Simulation summary

crystal; symmetry; case; functional; remark; result; experiment
trigonal GeSb4Te7; -; strained +1.5% in shear between [0001] and [1-100]; LDA; -; calculated band gap 0.22 eV; GeSb4Te7 (amorphous): optical gap 0.5 eV (film, optical transmission)
BaMnCO3F2; P63/m; without spin polarization; r2SCAN; -; volume 12.3 Å³ per atom; BaMnCO3F2 (P63/m): volume 12.95 Å³/atom (diffraction)
TaNb3As2P2; C2; (001) in-plane biaxial strain of +1.5%; r2SCAN; -; volume 17.1 Å³ per atom; -
BaMgF4; Cmcm; uniaxial strain ∥ [010]: +1%; LDA; doubtful; hole mass (harmonic mean over directions) 7.518 m_e; -
Mn2Ru3Zn; P-3m1; -; PET-OMat-S (machine-learned potential); -; "shear modulus (Hill average) 86.93 GPa; Young's modulus (Hill average) 227.1 GPa; elastic constant C11 345.5 GPa; elastic constant C12 133.9 GPa; elastic constant C13 105.1 GPa; elastic constant C33 376.2 GPa"; -
Si2H2Cl4; P21/c; 4 GPa; rVV10; -; volume 18.3 Å³ per atom; -
Hf2ZrN2; R3m; -; PET-OMat-S (machine-learned potential); without LO-TO splitting; highest zone-center phonon 486 cm⁻¹; -
Cd6S5Te; R3; -; PBEsol; -; volume 26.2 Å³ per atom; -
MgTe; P42/mnm; uniaxial strain ∥ [100]: +1%; HSE06; -; "lattice constant c 4.620 Å; density 3.585 g/cm³; mean distance to the nearest neighbour 2.780 Å; shortest distance from Mg to its first shell of neighbours 2.780 Å; longest distance from Mg to its first shell of neighbours 2.817 Å; mean transverse strain -0.478 %"; unstrained MgTe (wurtzite, P63mc): density 3.85 g/cm³
Sr2LaRuO6; P-1; -; vdW-DF-cx; -; largest spin moment on one atom 1.892 μB; -
SrPt2As; I-42d; -; HSE06; -; calculated band gap 0.00 eV; -
ordered Mg1.5Zn0.5Au; Cmmm; -; PBEsol; -; volume 17.2 Å³ per atom; -
ordered YSe0.8S0.2; I4/mmm; -; PET-OMAD-S (machine-learned potential); -; "elastic constant C44 7.70 GPa; Poisson's ratio (Hill average) 0.353"; -
YSc4GaN6; P3m1; -; optB88-vdW; doubtful: it includes the strain energy of another functional's geometry; formation energy -2.02 eV per atom; -
TiFePb2O6; Fm-3m; -; r2SCAN; -; calculated band gap 0.00 eV; -
Au3AgIn5; I-4m2; -; r2SCAN; -; formation energy -0.25 eV per atom; -
CeGa; Cmcm; -; PBEsol+D3(BJ); -; volume 22.6 Å³ per atom; -
Sn4S5Se2Te; P3m1; uniaxial strain ∥ [11-20]: -2.25%; r2SCAN+D3(BJ); -; mean transverse strain 0.631 %; -
Au5SnAs2; Immm; -; PBEsol; -; formation energy 0.08 eV per atom; -
Cs2AuAs; Cmcm; -; evGW0@r2SCAN; -; calculated band gap 1.65 eV; -
Ti7Pb; I4/mmm; -; TASK; -; calculated band gap 0.00 eV; -
InGa3As3Bi; R3m; -; PBEsol; -; density of states within about 0.2 eV of the Fermi level 0.180 states/eV per atom; -
CeZnGe; P63/mmc; -; SevenNet-l3i5 (machine-learned potential); -; volume 22.1 Å³ per atom; -
Sc4Pd3In; R-3m; -; PBEsol+DMFT; -; "largest lasting moment of a d shell in the paramagnet 0.016 μB; largest instantaneous moment of a d shell 0.753 μB; mass enhancement of the quasiparticles 1.006"; -
MnFe2; Fmmm; (001) in-plane biaxial strain of -0.8%; PBEsol; -; "lattice constant a 2.738 Å; lattice constant b 3.882 Å; lattice constant c 11.97 Å; density 8.701 g/cm³; mean distance to the nearest neighbour 2.375 Å; shortest distance from Mn to its first shell of neighbours 2.375 Å"; -
CrCo8; I4/mmm; -; LDA; doubtful; "density of states within about 0.2 eV of the Fermi level 1.451 states/eV per atom; spin polarisation near the Fermi level -35.59 %; largest spin moment on one atom 1.332 μB"; -
ordered Ta0.25Nb0.75B; Pm-3m; uniaxial strain ∥ [110]: -1.6%; SG4; -; "density of states within about 0.2 eV of the Fermi level 0.216 states/eV per atom; energy relative to the unstrained cell 3.716 meV/atom; uniaxial stress, positive in tension -6.025 GPa"; -
CoAg2Cu3; P3m1; -; MACE-MPA-0 (machine-learned potential); -; volume 14.1 Å³ per atom; -
La3Tl4Sn2; C2/m; -; WC; doubtful: it includes the strain energy of another functional's geometry; formation energy -0.49 eV per atom; -
Ni7GeAs2; I4/mmm; -; MACE-MPA-0 (machine-learned potential); -; volume 12.8 Å³ per atom; -
CaAu3Ga; I4mm; -; PBEsol; -; volume 20.2 Å³ per atom; CaAu3Ga (Pa-3): volume 18.77 Å³/atom (273 K, diffraction)
β-USi2; P6/mmm; -; PBEsol; -; volume 17.3 Å³ per atom; volume 20.08 Å³/atom (diffraction)